defect stannite ZnGa2Se4
functional: HSEsol
magnetization M: 0.0 μ_B/atom

RbKTe2 (P-6m2)
functional: DFT (r2SCAN)
magnetization M: 0.0 μ_B/atom

orthorhombic Li-Ti-Al compound Li2Ti3Al5 (#51)
functional: DFT (r2SCAN)
magnetization M: 0.0 μ_B/atom

monoclinic ZrO2 (#14)
functional: DFT (r2SCAN)
magnetization M: 0.0 μ_B/atom

AuW2S4Br (Pmc21)
functional: r2SCAN+rVV10
magnetization M: 0.0 μ_B/atom

triclinic cesium copper oxide (Cs3Cu4O8) (#2)
functional: DFT (r2SCAN)
magnetization M: 0.1 μ_B/atom

Ruddlesden-Popper K3Zn2F7
functional: DFT (PBE)
magnetization M: 0.0 μ_B/atom

tetragonal BiOI (#129)
functional: vdW-DF-cx
magnetization M: 0.0 μ_B/atom

rhombohedral CdInAsS (#160)
functional: DFT (r2SCAN)
magnetization M: 0.0 μ_B/atom

cubic strontium rhodium silicide (SrRhSi) (#198)
functional: DFT (r2SCAN)
magnetization M: 0.0 μ_B/atom

cubic manganese zirconium nitride (Mn2ZrN4) (#227)
functional: DFT (r2SCAN)
magnetization M: 0.9 μ_B/atom

cubic vanadium manganese arsenide (VMn2As) (#225)
functional: DFT (PBE)
magnetization M: 0.0 μ_B/atom

monoclinic Hf3Te2S2Br4 (#10)
functional: DFT (r2SCAN)
magnetization M: 0.0 μ_B/atom

orthorhombic ReI2Cl2 (#43)
functional: r2SCAN+rVV10
magnetization M: 0.0 μ_B/atom

tetragonal nickel tungsten oxide (NiWO4) (#84)
functional: DFT (PBE)
magnetization M: 0.0 μ_B/atom

monoclinic potassium vanadium oxide (K2V5O10) (#12)
functional: r2SCAN+U
magnetization M: 0.4 μ_B/atom

orthorhombic tungsten molybdenum oxide (WMoO6) (#29)
functional: r2SCAN+U
magnetization M: 0.0 μ_B/atom

tetragonal Fe5SiB2 (#140)
functional: DFT (PBE)
magnetization M: 1.1 μ_B/atom
experiment: saturation moment per atom 1.169 μB (tetragonal Cr5B3-type, powder, 10 K, M(H) magnetisation)

tetragonal europium iron silicide (EuFe2Si2) (#139)
functional: DFT (r2SCAN)
magnetization M: 2.3 μ_B/atom

orthorhombic AuOCl (#59)
functional: optB86b-vdW
magnetization M: 0.0 μ_B/atom

monoclinic RhRu2Sb3S3 (#7)
functional: DFT (PBE)
magnetization M: 0.0 μ_B/atom

hexagonal Ti2HgCBi2 (#194)
functional: DFT (r2SCAN)
magnetization M: 0.0 μ_B/atom

orthorhombic vanadium iron nickel phosphide (V2FeNiP2) (#26)
functional: DFT (r2SCAN)
magnetization M: 0.0 μ_B/atom

orthorhombic barium nickel germanide (BaNi5Ge3) (#63)
functional: DFT (r2SCAN)
magnetization M: 0.0 μ_B/atom